First-principles data

Compound & Space group & Case & observed & Functional & Calculated band gap [eV] \\
\hline
BeP$_2$ & P2$_1$/c, monoclinic & (010) in-plane biaxial strain of +0.5% & - & DSH & 1.8 \\
AsRh$_4$Zn$_3$ & I4/mmm, tetragonal & - & - & MS-B86bl & 0.0 \\
GaNiZr & P$\bar{6}$2m, hexagonal & cell parameters taken from TiNiGa & - & PBEsol & 0.0 \\
C$_{20}$H$_{10}$N$_2$ & P$\bar{1}$, triclinic & - & - & GW (G0W0@HSE06) & 2.6 \\
Sc6CoZn5 & Immm & - & - & r²SCAN & 0.0 \\
CoTi & Pm$\bar{3}$m, cubic & (110) in-plane biaxial strain of -2% & unstrained CoTi (Pm-3m): band gap 0 eV (a metal, no gap) & rev-vdW-DF2 & 0.0 \\
Hf$_2$S$_4$Se$_6$Sn$_3$ & P3m1, trigonal & (0001) in-plane biaxial strain of -0.75% & - & HSE06+D3(BJ) & 1.0 \\
CsCuO & I4/mmm, tetragonal & - & - & optB88-vdW & 1.3 \\
BW$_2$ & I4/mcm, tetragonal & [001] axis strained uniaxially by -2.25% & unstrained BW2 (I4/mcm): band gap 0 eV (a metal, no gap) & HSE06 & 0.0 \\
In$_3$Os & P4$_2$/mnm, tetragonal & - & - & LDA & 0.5 \\
Ag$_6$AsPS$_6$ & R3, rhombohedral & - & - & HSE06@PBE & 1.8 \\
Ba4Al2Ge2AsP & Pm & - & - & HSE06 & 0.6 \\
As$_3$GaPSb$_3$ & Cm, monoclinic & cell parameters taken from In$_3$GaPAs$_3$ & - & HSE06 & 0.0 \\
Ga2AlB2As5 & P1 & Cm order with 42% unlike pairs & - & PBEsol & 0.3 \\
CO$_2$ phase III & - & [100] axis strained uniaxially by -2.4% & - & DD-r2SCANH & 11.8 \\
NiSi & C2/c, monoclinic & - & NiSi (Pnma): band gap 0 eV (metallic, no gap) & LAK & 0.0 \\